Computed values

| Crystal | Symmetry | Case | Theory | Atomic volume [Å³/atom] | experiment |
|---|---|---|---|---|---|
| antifluorite Mg<sub>2</sub>Pb | - | - | MACE-MPA-0 (machine-learned potential) | 28 | volume = 26.38 Å³/atom (293 K, diffraction) |
| C40 VSi2 | P6222 | - | PBEsol | 13 | volume = 12.82 Å³/atom (diffraction) |
| L11 AgSbTe<sub>2</sub> | - | - | PET-OMat-S (machine-learned potential) | 29 | AgSbTe2 (P4/mmm): volume = 27.91 Å³/atom (293 K, diffraction) |
| Ga<sub>2</sub>BAs<sub>3</sub> | P3m1 | ε<sub>biax</sub> = -1% in the (0001) plane | MACE-MPA-0 (machine-learned potential) | 20 | - |
| Heusler YAu2In | Fm-3m | - | r²SCAN | 21 | volume = 20.58 Å³/atom (diffraction) |
| TaVS<sub>5</sub> | Pmm2 | - | LDA | 23 | - |
| Ta<sub>4</sub>N | Pm-3m | - | r²SCAN | 16 | - |
| MgGa<sub>2</sub>S<sub>4</sub> | Cccm | - | PET-OMat-S (machine-learned potential) | 21 | MgGa2S4 (C2/c): volume = 20.81 Å³/atom (diffraction) |
| Sr2MgWO6 | Fm-3m | +2.4% biaxial strain in the (001) plane | PET-MAD-S 1.6 (machine-learned potential) | 13 | - |
| BaCaTi2O6 | P4/mmm | P4/mmm order with 67% unlike pairs | PET-OMAD-S (machine-learned potential) | 12 | - |
| ZrMn<sub>6</sub>Ga<sub>2</sub>Sn<sub>4</sub> | P6/mmm | - | PBE | 17 | - |
| AuHgPbP<sub>2</sub> | Cm | uniaxially strained by -2.4% along [001] | PET-OMat-S (machine-learned potential) | 23 | - |
| Ni<sub>3</sub>PbSn | R-3m | - | PBE | 16 | - |
| TaMo3CN | Cm | +2.25% biaxial strain in the (001) plane | PET-OMat-S (machine-learned potential) | 13 | - |
| zinc-blende InSb | - | uniaxially strained by +1.2% along [111] | rev-vdW-DF2 | 37 | unstrained InSb (F-43m): volume = 33.85 Å³/atom (diffraction) |
| CoNi<sub>2</sub>Si | Fm-3m | - | SevenNet-l3i5 (machine-learned potential) | 10 | - |
| ordered Ge<sub>0.125</sub>Si<sub>0.875</sub> | Pm | - | r²SCAN | 20 | - |
| ordered Hg<sub>0.8</sub>Zn<sub>0.2</sub>Se | R3m | - | PBE | 30 | - |
| LiCu2F5 | Cmcm | +2.4% uniaxial strain along [001] | PBEsol | 12 | - |
| NbN | Fm-3m | - | LDA | 10 | volume = 10.57 Å³/atom (diffraction) |
| PbGe4 | I-4m2 | - | PBEsol | 26 | - |
| NbWTe4 | P-6m2 | +1% uniaxial strain along [1-100] | rev-vdW-DF2 | 26 | - |
| Zn<sub>2</sub>Sn<sub>3</sub>O<sub>8</sub> | P6<sub>3</sub>mc | - | SevenNet-0 (machine-learned potential) | 13 | - |
| Ti4CN3 | C2/m | -0.8% uniaxial strain along [100] | LDA | 9 | - |
| Ga<sub>5</sub>AlP<sub>4</sub>As<sub>2</sub> | P3m1 | uniaxially strained by -1.6% along [11-20] | GFN1-xTB (tight binding) | 24 | - |
| 2H-WSe<sub>2</sub> | - | uniaxially strained by -3% along [0001] | GFN1-xTB (tight binding) | 18 | unstrained WSe2 (P63/mmc): volume = 20.15 Å³/atom (diffraction) |
| Si<sub>8</sub>C<sub>5</sub>Ge<sub>3</sub> | Pm | - | r²SCAN | 13 | - |
| Y<sub>2</sub>SiWO<sub>8</sub> | I-4 | - | PET-OMat-S (machine-learned potential) | 12 | - |
| ordered Hf<sub>0.5</sub>Ti<sub>0.5</sub>Si<sub>2</sub> | F222 | - | PBEsol | 15 | - |
| TiPtSi | F-43m | - | PBE+SOC | 17 | - |
| monoclinic NaN<sub>3</sub> | - | at p = 4.5 GPa | PBEsol | 12 | - |
| α-Si<sub>3</sub>N<sub>4</sub> | P31c | ε<sub>biax</sub> = -1.2% in the (0001) plane | PBEsol | 10 | unstrained Si3N4 (P31c): volume = 10.49 Å³/atom (diffraction) |